First-principles data

formula  symmetry  system  expt.  functional  computed smallest direct gap [eV]
Cd2MgO4Zn  Pm  +3.6% shear strain between [100] and [010]  -  HSE06@PBE  2.028
cubic cadmium sulfide  F-43m  -  band gap 2.42 eV (sphalerite, 298 K)  AM05  1.109
Mo2Se3Te  P3m1  +0.75% biaxial strain in the (0001) plane  Mo2Se3Te (alloy, P63/mmc): optical gap 1.42 eV (1 layer, photoluminescence peak)  HSE06@PBE  1.601
Ge3Se2SnTe2  Pm  -  -  r2SCAN  0.818